cubic Cr2Ru in No. 227
functional: GAM
mean atomic volume: 12.3 Å³/atom

cinnabar-type HgO, +2% uniaxial strain parallel to [11-20]
functional: rev-vdW-DF2
remark: doubtful: two programs disagree under rev-vdW-DF2
average electron effective mass: 1.87 m_0

triclinic Hf4Mn2Fe3Co3 in No. 2
functional: hybrid DFT (HSE06)
calculated energy band gap: 0.00 eV

rhombohedral CsLaOTe in No. 160
functional: hybrid DFT (HSE06)
calculated Eg (direct): 1.500 eV

CH4N2Se in P21212, at 3 GPa
functional: N12
average electron effective mass: 1.26 m_0

C15 Laves phase TaV2
functional: WC
ΔHf: -0.11 eV per atom

NaCdI3 in R-3
functional: DFT (r2SCAN)
remark: doubtful
reciprocal of the direction-averaged inverse hole effective mass: 1.044 m_0

triclinic C13H12N2O2 in No. 2, under an applied pressure of 3 GPa
functional: r²SCAN+D3(BJ)
mean atomic volume: 7.8 Å³/atom
expt.: C13H12N2O2 (P-1) at ambient pressure: volume 10.06 Å³/atom (298 K, diffraction)

C7H6ClNO2 in P-1, at 3 GPa
functional: r²SCAN+D3(BJ)
remark: doubtful: the cell isn't fully relaxed
calculated Eg (direct): 3.574 eV

rhombohedral Mo6Al7 in No. 166
functional: r²SCAN+D3(BJ)
density of states within about 0.4 eV of the Fermi energy: 0.524 states/eV per atom

1T-HfS2 in P-3m1
functional: HSE06+D3(BJ)
calculated energy band gap: 1.85 eV
expt.: band gap 1.9 eV

monoclinic ScBiO3 in No. 9, +1.5% uniaxial strain parallel to [001]
functional: DFT (r2SCAN)
remark: doubtful
reciprocal of the direction-averaged inverse hole effective mass: 1.878 m_0